DFT results

titanium niobium molybdenum nitride (TiNbMo2N4) (P-3m1) / GGA-PBEsol / mean atomic volume: 9.9 Å3/atom
hafnium gallium carbide (Hf2Ga2C) (R-3m) / HSE / calculated band gap: 0.00 eV
sodium indium aluminum selenide (Na2InAlSe4) (I-4) / vdW-DF3-opt2 / formation enthalpy: -0.91 eV per atom
COSe (R3m), using the COS cell parameters / HSE06+D3 / calculated band gap: 5.08 eV
Ru-In-Sn compound Ru6In5Sn (Cmmm) / r²SCAN / DOS near EF (about ±0.4 eV): 0.927 states/eV per atom
Pd-Co-Pt-Ni compound PdCo2Pt5Ni2 (P2/m), +2% uniaxial deformation along [100], cell otherwise fixed / GGA-PBEsol / DOS near EF (about ±0.2 eV): 1.207 states/eV per atom / spin polarization near the Fermi level: -49.53 % / maximum spin magnetic moment on a single atom: 1.950 Bohr magnetons / strain energy Es: 6.438 meV per atom / stress along the uniaxial loading direction (positive for tension): 7.497 GPa
CH3N3O2Se (P-1) / SG4 (remark: doubtful) / electron effective mass m*: 3.54 m₀
cesium mercury selenide (Cs2HgSe2) (C2/m), (001) plane strained biaxially by -1.2% / r²SCAN (remark: doubtful) / direction-averaged hole mass mh (harmonic mean): 0.850 m₀ / average of the two in-plane principal stresses (tension taken as positive): -0.306 GPa
Mg8SSe7 (P3m1), -4.5% biaxial strain in the (0001) plane / GLLB-SC / calculated band gap: 4.84 eV
Ta-Mn-Fe-Al compound Ta3Mn7FeAl (P3m1) / SOGGA / total magnetic moment per atom: 0.12 μB per atom
In2AlN2As (P3m1), (0001) plane strained biaxially by -2% / revTPSS / calculated band gap: 0.00 eV
NbS2H (R3m) / DD-RSH-CAM / calculated band gap: 2.43 eV
Cr-Pt compound CrPt5 (Pm), +2.4% [010] uniaxial strain / HSE / total magnetic moment per atom: 0.00 μB per atom
W-Ir-Rh-Al compound W2IrRh3Al2 (Amm2) / r²SCAN / ρ_calc: 13.73 g/cm3 / ⟨dNN⟩: 2.604 Å
wurtz-stannite MgCu2SiS4, biaxially strained by +1.5% in the (100) plane, cell otherwise fixed / LDA / electron effective mass m*: 0.23 m₀
La5YAs6 (C2/m) / GGA-PBEsol / mean atomic volume: 27.7 Å3/atom
trirutile-type Li2TiF6 / r²SCAN / direction-averaged hole mass mh (harmonic mean): 3.485 m₀
Au3Cu2 (R-3m) / MACE-MPA-0 (machine-learned potential) / mean atomic volume: 16.0 Å3/atom
post-aragonite CaCO3 / HSE / ρ_calc: 3.073 g/cm3 / ⟨dNN⟩: 1.515 Å / unit cell dimension a: 4.923 Å / b: 5.103 Å / unit-cell parameter c: 4.306 Å / Ca-site bond length averaged over the 16 nearest neighbours: 2.811 Å [lab value: CaCO3 (hexagonal): density = 2.71 g/cm³ (single crystal)]
Cu2InBSe4 (Ama2) / r²SCAN / formation enthalpy: -0.31 eV per atom
gallium aluminum arsenide (GaAl4As5) (I-4m2) / HSE (remark: doubtful) / electron effective mass m*: 0.31 m₀
cubic GaSb / PET-MAD-S 1.6 (machine-learned potential) / mean atomic volume: 28.9 Å3/atom
Ta-Mo-Co-Al compound Ta2MoCo6Al3 (P4/mmm) / EAM (force field) (remark: doubtful: it relaxed to a cell whose proportions differ from the given one's by over 8%; without LO-TO splitting) / highest optical phonon frequency at Γ: 292 cm^-1
hafnium indium carbide (Hf2In2C) (R-3m), (0001) plane strained biaxially by +3% / HSE / calculated band gap: 0.00 eV
gamma-GeTe (Pnma), at p = 1 GPa / r²SCAN+rVV10 (remark: doubtful: the cell's symmetry or starting geometry may have kept it from a lower structure) / mean atomic volume: 25.8 Å3/atom [lab value: GeTe (Fm-3m) at ambient pressure: volume = 27.16 Å³/atom (diffraction)]
PdB2SiO6 (R-3) / r²SCAN (remark: doubtful: a missing or small moment may come from starting with too little spin, or none) / formation enthalpy: -2.09 eV per atom
ScPo (P6_3/mmc) / r²SCAN / DOS near EF (about ±0.2 eV): 0.916 states/eV per atom
CrAsSe (Pca2_1), up-down-up-down spin configuration / LDA+U / total magnetic moment per atom: 0.00 μB per atom
scandium tantalum oxide (ScTaO4) (Cmmm), +1% [010] uniaxial strain / GGA-PBEsol / unit cell dimension a: 6.661 Å / b: 6.920 Å / unit-cell parameter c: 3.104 Å / ρ_calc: 6.729 g/cm3 / ⟨dNN⟩: 1.998 Å / min. Sc–1NN distance: 2.070 Å
KBaP (F-43m) / GGA-PBEsol / bulk modulus B: 27 GPa
Ti-Co-Ni-Al compound TiCoNi4Al8 (P2/m) / r²SCAN / mean atomic volume: 13.6 Å3/atom
Ta-Ru-Cu compound TaRuCu4 (F-43m) / LAK / DOS near EF (about ±0.2 eV): 0.571 states/eV per atom